Computed values

According to DFT (r2SCAN), CrIr6Ta (space group P4/mmm, No. 123) has an electronic density of states near the Fermi level (within about 0.2 eV) of 0.617 states/eV per atom, a spin polarization near the Fermi level of 36.27 % and a largest single-site spin moment (m_max) of 2.538 μ_B.
According to DFT-LDA, Al2NiRu2 (space group I4mm, No. 107) (remark: doubtful: it includes the strain energy of another functional's geometry) has an E_form of -0.41 eV per atom.
At the HSE06+D3(BJ) level, C6H3F5O3Se (space group P-1) shows a lowest optical-branch frequency at the BZ center (negative for an imaginary mode) of 18.71 cm-1.
According to hybrid DFT (HSE06), AgGaO8Se2 (space group C2/m, No. 12) (+1.2% uniaxial strain along [001]) has an average volume per atom of 14.3 Å3/atom.
At the PET-MAD-S 1.6 (machine-learned potential) level, Al7Pd2Y3 (space group R-3m, No. 166) shows an E_form of -0.76 eV per atom.
At the PET-OMat-S (machine-learned potential) level, Cr4V9 (space group R-3m, No. 166) shows a single-crystal elastic constant C44 of 41.40 GPa, a ν_VRH of 0.373, a polycrystalline longitudinal sound velocity of 6.127 km/s, a polycrystalline transverse sound velocity of 2.754 km/s and an elastic-constant Debye temperature TD of 390.9 K.
According to MEAM (force field), A15 Fe (space group Pm-3n) has an average volume per atom of 12.0 Å3/atom. Measurements on Fe (Im-3m) find a volume of 11.78 Å³/atom (298 K, diffraction).
According to MACE-MPA-0 (machine-learned potential), Co3Nb2Pt (space group R-3m, No. 166) has an average volume per atom of 13.8 Å3/atom.
At the DFT (r2SCAN) level, Al4InNP4 (space group R3m, No. 160) shows a calculated VBM–CBM gap of 0.17 eV.
According to DFT (PBEsol), MnPRh (space group P-62m, No. 189) has a single-crystal elastic constant C13 of 149.5 GPa, a single-crystal elastic constant C33 of 279.8 GPa, a single-crystal elastic constant C44 of 103.5 GPa, a largest single-site spin moment (m_max) of 3.081 μ_B, a ν_VRH of 0.329 and a polycrystalline longitudinal sound velocity of 6.218 km/s.
At the DFT (PBEsol) level, AgCu2Hf3S8 (space group R-3m, No. 166) shows a lowest optical-branch frequency at the BZ center (negative for an imaginary mode) of 43.62 cm-1.
According to GW (G0W0 from r²SCAN), I3InK (space group R3, No. 146) has a calculated VBM–CBM gap of 2.11 eV.
At the MACE-MPA-0 (machine-learned potential) level, AlCNi2Ru (space group P4/mmm, No. 123) shows a G_VRH of 73.05 GPa, an E_VRH of 194.0 GPa, a single-crystal elastic constant C11 of 299.1 GPa, a single-crystal elastic constant C12 of 108.1 GPa, a single-crystal elastic constant C13 of 123.5 GPa and a single-crystal elastic constant C33 of 397.1 GPa.
At the DFT (PBEsol) level, C3Ge4PbSi6 (space group Cm, No. 8) shows a calculated density of 5.078 g/cc, a mean nearest-neighbour distance of 2.144 Å, a lattice constant a of 10.97 Å, a b of 3.178 Å, a lattice constant c of 13.24 Å and a conventional-cell β of 95.49 deg.
At the DFT (PBEsol) level, L10 CoPt (spins parallel) shows a lattice constant a of 2.656 Å, a lattice constant c of 3.661 Å, a calculated density of 16.33 g/cc and a mean nearest-neighbour distance of 2.623 Å. In experiments on CoPt (P4/mmm), a = 2.691, c = 3.684 Å (diffraction). In experiments on CoPt (phase not stated), the density is 15.7 g/cm³ (X-ray density).
At the DFT (PBEsol) level, Cd2Eu (space group Imma, No. 74) shows an E_form of -0.37 eV per atom.